{"compound": "CdAlSbSe", "space_group": "R3m", "system": "-3.6% biaxial strain in the (0001) plane", "method": "DFT (PBEsol)", "calculated smallest direct gap [eV]": 0.218}
{"compound": "Nb₄V₃WAl₄", "space_group": "P2/m", "method": "SCAN", "calculated band gap [eV]": 0.00}
{"compound": "BaSrCuO₂Se", "space_group": "I4/mmm", "system": "biaxially strained by +1% in the (001) plane", "method": "hybrid DFT (HSE06)", "calculated band gap [eV]": 0.00}
{"compound": "WCu₂Ni", "space_group": "P4/mmm", "method": "DFT (PBEsol)", "formation energy [eV/atom]": 0.43}
{"compound": "HfZrTi2Ta4Ge4", "space_group": "Amm2", "method": "hybrid DFT (HSE06)", "density of states within about 0.4 eV of the Fermi level [states/eV per atom]": 0.398, "highest zone-centre vibration of the computed cell [cm⁻¹]": 273.4}
{"compound": "TiCu₅", "space_group": "F4̄3m", "method": "DFT (r2SCAN)", "electron-phonon coupling constant λ": 0.881, "electrons' mean free path at 300 K [nm]": 1.698}
{"compound": "Au₃Ag", "space_group": "I4/mmm", "method": "r2SCAN+D3(BJ)", "calculated band gap [eV]": 0.00}
{"compound": "NiCuAl", "space_group": "Cmcm", "method": "hybrid DFT (HSE06)", "bulk modulus [GPa]": 154}
{"compound": "TiHf₃S₅Se₃", "space_group": "P3m1", "method": "rVV10", "volume [Å³/atom]": 23.4}
{"compound": "W2Mo4C5Si", "space_group": "P3m1", "method": "DFT (PBEsol)", "resistivity at 300 K [μΩ cm]": 24.1}
{"compound": "LiYNiSi", "space_group": "F4̄3m", "method": "MACE-MPA-0 (machine-learned potential)", "shear modulus (Hill average) [GPa]": 57.80, "Young's modulus (Hill average) [GPa]": 146.0, "elastic constant C11 [GPa]": 169.1, "elastic constant C12 [GPa]": 69.28, "elastic constant C44 [GPa]": 63.75, "Poisson's ratio (Hill average)": 0.263}
{"compound": "CaTiPd2", "space_group": "P4/mmm", "method": "DFT (r2SCAN)", "formation energy [eV/atom]": -0.60}
{"compound": "SrOsRuO₆", "space_group": "P312", "method": "SOGGA11", "shear modulus (Hill average) [GPa]": 32.77, "Young's modulus (Hill average) [GPa]": 86.77, "highest zone-centre vibration of the computed cell [cm⁻¹]": 643.2, "energy of mixing from SrRu2O6 and SrOs2O6 in the P-31m structure [meV/atom]": -11.87, "Poisson's ratio (Hill average)": 0.324, "longitudinal speed of sound in a polycrystal [km/s]": 4.616}
{"compound": "Ca₂ThS₄", "space_group": "Cmmm", "system": "-4.5% axial strain along [001] at fixed cross-section", "method": "MS-PBEl", "energy relative to the unstrained cell [meV/atom]": 19.28, "uniaxial stress, positive in tension [GPa]": -4.833}
{"compound": "SnSi11", "space_group": "P3m1", "method": "DFT (r2SCAN)", "density of states within about 0.4 eV of the Fermi level [states/eV per atom]": 0.079}
{"compound": "Ta2Ti2CN3", "space_group": "P3m1", "method": "MACE-MPA-0 (machine-learned potential)", "remark": "without LO-TO splitting", "highest zone-center phonon [cm-1]": 528}
{"compound": "In₃Ga₃As₄Sb₂", "space_group": "P3m1", "method": "DFT (PBEsol)", "bulk modulus [GPa]": 55}
{"compound": "Sr₆Si₂N", "space_group": "Fm3̄m", "method": "DFT (PBEsol)", "formation energy [eV/atom]": -0.39}
{"compound": "MoSnO₂", "space_group": "C2/m", "method": "rVV10", "lattice constant a [Å]": 5.166, "lattice constant b [Å]": 3.326, "lattice constant c [Å]": 7.184, "density [g/cm³]": 6.772, "mean distance to the nearest neighbour [Å]": 2.207, "β of the conventional cell [°]": 101.5}
{"compound": "VMn₂", "space_group": "C2/m", "system": "in the unit cell of VMo₂", "method": "DFT (r2SCAN)", "remark": "doubtful", "lowest optical phonon at the zone centre (negative if imaginary) [cm⁻¹]": 100.1}
{"compound": "BaPt₃", "space_group": "R3̄m", "method": "DFT (PBEsol)", "volume [Å³/atom]": 24.0}
{"compound": "ZnS₂C₂O₆F₆", "space_group": "R3̄", "method": "DFT-LDA", "remark": "doubtful: it includes the strain energy of another functional's geometry", "formation energy [eV/atom]": -1.71}
{"compound": "Sc₂IrCu", "space_group": "Fm3̄m", "method": "LAK", "density of states within about 0.2 eV of the Fermi level [states/eV per atom]": 0.515, "mean Fermi velocity [10⁵ m/s]": 5.203}
{"compound": "AgBeAs", "space_group": "P6₃/mmc", "method": "PET-MAD-S 1.6 (machine-learned potential)", "lowest optical phonon at the zone centre (negative if imaginary) [cm⁻¹]": -61.52}
{"compound": "Ba₂AlTaO₆ (barium aluminum tantalate)", "space_group": "Fm3̄m", "method": "DFT (PBEsol)", "volume [Å³/atom]": 12.5}
{"compound": "rhombohedral aluminum carbide", "system": "under uniaxial strain of -1% in the [11̄00] direction", "method": "DFT (PBEsol)", "remark": "without LO-TO splitting", "highest zone-center phonon [cm-1]": 859, "measured": "unstrained Al4C3 (R-3m): highest zone-centre phonon = 864.4 cm⁻¹ (powder, Raman)"}
{"compound": "Li₂Al₂SSe₃", "space_group": "C2", "method": "PET-OMAD-S (machine-learned potential)", "bulk modulus [GPa]": 40}
{"compound": "Ta₄Pd", "space_group": "I4/mmm", "method": "EAM (force field)", "volume [Å³/atom]": 17.9}
{"compound": "PbCdSTe", "space_group": "R3m", "method": "GW (G0W0 from r2SCAN)", "calculated band gap [eV]": 1.52}
{"compound": "Sr2Pd2Mn2Si3Ge", "space_group": "C2", "method": "HISS", "remark": "doubtful", "volume [Å³/atom]": 19.4}
{"compound": "geikielite (magnesium titanate)", "space_group": "R3̄", "method": "AM05", "calculated band gap [eV]": 3.63, "measured": "band gap = 3.7 eV (298 K)"}
{"compound": "HfAg₅", "space_group": "P4/mmm", "method": "HISS", "volume [Å³/atom]": 18.4}